According to PBEsol, a (001) slab of Al2Cu in P2/m (6.5 Å thin film) has a nearest-neighbor distance averaged over all atoms of 2.632 Å, a distance between the top and bottom atomic planes of the slab of 4.718 Å and a shortest interatomic distance of 2.552 Å.
At the PBE level, a neutral Cd vacancy (site 3 of 4) in CdZnS2 in P3m1 (48-atom cell, from the pure elements) shows a formation energy E_f of 3.7 eV.
At the PBE level, a (010) slab of Pb3Se2Te in P2_1/m (6.6 Å thin film) shows an ionization potential of 4.4 eV.
According to PBE, a (11-20) slab of ZrWN2 in P-6m2 (7.3 Å thin film) has a workfunction of 2.9 eV.
According to r2SCAN, the (110) surface of chalcopyrite CuGaSe2 in I-42d (17.7 Å film) has an ionization potential of 5.2 eV.
According to r2SCAN, ordered SrHf0.5Ti0.5O3 in Fm-3m (remark: doubtful: it includes the strain energy of another functional's geometry) has an enthalpy of mixing ΔH_mix from the Pm-3m end members SrTiO3 and SrHfO3 of 3.756 meV/atom.
At the PBE level, a (11-20) slab of ordered PbSe0.5Te0.5 in R-3m (4.4 Å thin film) (remark: doubtful: it includes the strain energy of another functional's geometry) shows a surface energy σ of 0.2 J/m2.
According to PW91, Ir substituting for Co in B2 CoAl in Pm-3m (1 in 16) (remark: doubtful) has a DOS within ~0.4 eV of EF of 0.445 states/eV per atom.
According to PBE, W2TiVO8 in Cmmm (remark: doubtful) has a cell volume per atom of 11 Å^3/atom.
At the PBEsol level, ordered W1.5Mo0.5CrN3 in R3 shows an E_form of -0.5 eV per atom.
According to PET-OMAD-S (machine-learned potential), a P dopant on a Si site (site 2 of 2) in ordered Sn0.125Ge0.625Si0.25 in P3m1 (substitution level 1/8) has an energy of substitution of 0.3 eV.
According to rVV10, ordered Sn0.5Si0.25Ge0.25O2 in Immm has a bulk modulus B of 202 GPa.
At the PBE level, a (010) slab of ordered Sn0.5Si0.5O2 in Cmmm (6.4 Å thin film) shows an E_vac − E_CBM of 5.7 eV.
At the PBE+D3(BJ) level, WO2 in P63/mmc shows a lattice parameter a of 2.831 Å, a cell length c of 10.04 Å, a ρ of 10.29 g cm⁻³, a nearest-neighbor distance averaged over all atoms of 2.051 Å and a mean separation ⟨d⟩ between tungsten and its 6 closest neighbors of 2.051 Å. In experiments on WO2 (monoclinic, P21/c), the density is 10.8 g/cm³ (298 K).
According to LAK, ordered Ca3Si0.5Ge0.5N in Fm-3m has an E_form of -0.7 eV per atom.
According to PBEsol, ordered In0.5Ga0.25Al0.25Sb0.25As0.75 in Cm has an E_form of -0.2 eV per atom.
According to PBE+D3(BJ), a neutral Bi antisite on the Sb site (site 3 of 3) in BiSbTe3 in P1 (pure-element reservoirs, 30-atom supercell) has a formation energy E_f of -0.3 eV.
According to PBE, ordered Si0.5Ge2.5N4 in I-4 has an average high-frequency dielectric constant of 5.616 and a mean long-wavelength refractive index of 2.370.
At the PBEsol level, a (10-10) slab of NiCuSb2 in P-3m1 (14.0 Å thin film) shows a calculated band gap of 0.0 eV.
According to PBE+D3(BJ), a sheet of TaSTe in R3m (5 layers) (remark: doubtful) has a workfunction of 4.1 eV.
At the LDA level, a C dopant on a N site (next to 3 Ge and 1 Si) in ordered Sn0.5Ge2Si0.5N4 in C2/m (6.25% C-doped) shows a calculated largest energy gap near the Fermi level of 0.977 eV and a calculated energy of the lowest unoccupied state relative to the highest occupied state of 0.000 eV.
At the r2SCAN level, a Sc dopant on a Ta site in ordered Ta0.5Nb0.5C in R-3m (substitution level 1/8) shows a lattice parameter a of 3.169 Å, a cell length c of 31.02 Å, a mean distance between the dopant and its 6 nearest neighbours of 2.272 Å and an atomic volume change ΔΩ/Ω0 of 0.396 %.
According to PBE+D3(BJ), beta-Li2SO4 in P21/c has a cell volume per atom of 12 Å^3/atom. In the lab, it shows a volume of 11.70 Å³/atom (diffraction).
According to r2SCAN, the neutral Sn vacancy in La2Pd2ZnSn in Pc (pure-element reservoirs, 24-atom supercell) (remark: doubtful: it includes the strain energy of another functional's geometry) has a formation energy E_f of 1.8 eV.